Computed values

With DFT (PBE), we obtain for cassiterite (SnO₂) (+0.5% biaxial strain in the (001) plane) a lattice constant a of 4.856 Å, a lattice constant c of 3.232 Å, a density of 6.567 g/cm³, a mean distance to the nearest neighbour of 2.092 Å, a shortest distance from Sn to its first shell of neighbours of 2.092 Å and a longest distance from Sn to its first shell of neighbours of 2.106 Å. Measurements on unstrained SnO2 (P42/mnm) find a = 4.74, c = 3.187 Å (powder, room-temperature XRD). Measurements on unstrained SnO2 (tetragonal, P42/mnm) find a density of 6950 kg/m³ (293 K).

Calculations on cubic TaFe₂ (Fd-3m, cubic) with DFT (PBEsol) (remark: doubtful) yield a spin polarisation near the Fermi level of -13.99 %.

With DFT (PBEsol), we obtain for HfGe2TiO8 (C2/m) (on the lattice of HfZr2TiO8) (remark: without LO-TO splitting) a highest zone-center phonon of 654 cm⁻¹.

With DFT (PBEsol), we obtain for Sn2Ge3SiN8 (Cm) (+1% biaxial strain in the (001) plane) an energy relative to the unstrained cell of 3.288 meV/atom and a mean in-plane stress, positive in tension of 4.831 GPa.

Calculations on trigonal ordered ZrS₁.₅Se₀.₅ (P3m1, trigonal) with r2SCAN+rVV10 yield a lowest optical phonon at the zone centre (negative if imaginary) of 27.97 cm⁻¹.

Calculations on orthorhombic Ag₄Cu₃Al (Pmm2, orthorhombic) (+1% biaxial strain in the (100) plane) with r2SCAN meta-GGA yield a lattice constant a of 2.818 Å, a lattice constant b of 8.940 Å, a lattice constant c of 4.767 Å, a density of 8.976 g/cm³, a mean distance to the nearest neighbour of 2.651 Å and a shortest distance from Ag to its first shell of neighbours of 2.672 Å.

Calculations on cubic NbN (Fm-3m, cubic) with r2SCAN meta-GGA yield a density of states within about 0.2 eV of the Fermi level of 0.439 states/eV per atom and a mean Fermi velocity of 8.767 10⁵ m/s.

Calculations on trigonal CdMn₃Te₄ (P-3m1, trigonal) (spins alternating (10-10) planes) with vdW-DF-C09 yield a magnetic moment of 0.00 μB per atom.

With DFT (PBE), we obtain for In6AlBN2P6 (Imm2) a lattice constant a of 7.725 Å, a lattice constant b of 7.809 Å, a lattice constant c of 11.06 Å, a density of 4.680 g/cm³, a mean distance to the nearest neighbour of 2.179 Å and a shortest distance from N to its first shell of neighbours of 2.197 Å.

With DFT (PBEsol), we obtain for monoclinic MnSe₂O₆ (P2₁/c, monoclinic) a volume of 13.6 Å³ per atom.

With PBE+U, we obtain for orthorhombic Ni₅TlF₁₂ (Cmmm, orthorhombic) a lattice constant a of 6.808 Å, a lattice constant b of 6.892 Å and a lattice constant c of 9.707 Å.

Calculations on hexagonal GaVTe₄ (P-6m2, hexagonal) with r2SCAN+rVV10 yield a magnetic moment of 0.23 μB per atom.